Benchmark for NaTl3Nb4O9(PO4)2 (Ama2)

Volume: measured: 14.33 Å³/atom (293 K, diffraction) | calculated: r2SCAN meta-GGA 14.45 Å³/atom